Simulation summary

zinc-blende AgCl
functional: r²SCAN+rVV10
net moment: 0.00 μB/atom

hexagonal Au2RbSb (space group P6222)
functional: DFT-HSE06
energy of formation: -0.37 eV/atom

rhombohedral PdFeF6 (space group R-3)
functional: r²SCAN+U
volume: 12.6 Å³/atom

tetragonal AgKF4 (space group I4/mcm)
functional: DFT-HSE06
volume: 17.4 Å³/atom
expt.: volume 16.46 Å³/atom (diffraction)

monoclinic Zr2Se5S (space group Pm)
functional: DFT-HSE06
calculated least direct gap: 1.26 eV

MnNi3Be4 (space group I4/mmm), compare: mixture
functional: BEEF-vdW against the same mixture
energy in BEEF-vdW above the mixture of its competing phases: 32 meV per atom

tetragonal CaSrF4 (space group I41/amd)
functional: DFT-PBE
density: 3.68 g/cm³
energy above competing phases: 13 meV/atom
cohesive energy: 5.27 eV/atom

trigonal Ti2PbO6 (space group P-31m)
functional: HSEsol
calculated band gap: 2.62 eV

rhombohedral FeZnLuO4 (space group R3m)
functional: r²SCAN+U
largest atomic moment: 3.86 μB
magnetisation: 0.00 T
lead of parallel spins over the best other order: -178 meV per magnetic atom

LaFe3Ge (space group P4/nmm)
functional: DFT-r2SCAN
volume: 17.7 Å³/atom

orthorhombic In2Ba (space group Imma)
functional: DFT-r2SCAN
volume: 32.6 Å³/atom

half-Heusler NiMnAs, temperature: 1200
functional: PET-OMat, by classical dynamics at 300 K
linear thermal expansion at 300 K in dynamics under a universal potential: 13.1 10⁻⁶/K

tetragonal BeSiO3 (space group P4122)
functional: DFT-r2SCAN
electronic permittivity by r2SCAN: 2.37

orthorhombic HfLi4O3F2 (space group Immm)
functional: DFT-r2SCAN
energy of formation: -3.05 eV/atom

tetragonal OsLaRbO4 (space group P4/nmm)
functional: DFT-r2SCAN
density: 7.38 g/cm³
cohesive energy: 5.55 eV/atom
states at Fermi level: 0.29 per eV per atom

tetragonal AlAsO4 (space group I-4)
functional: r²SCAN0
calculated band gap: 7.93 eV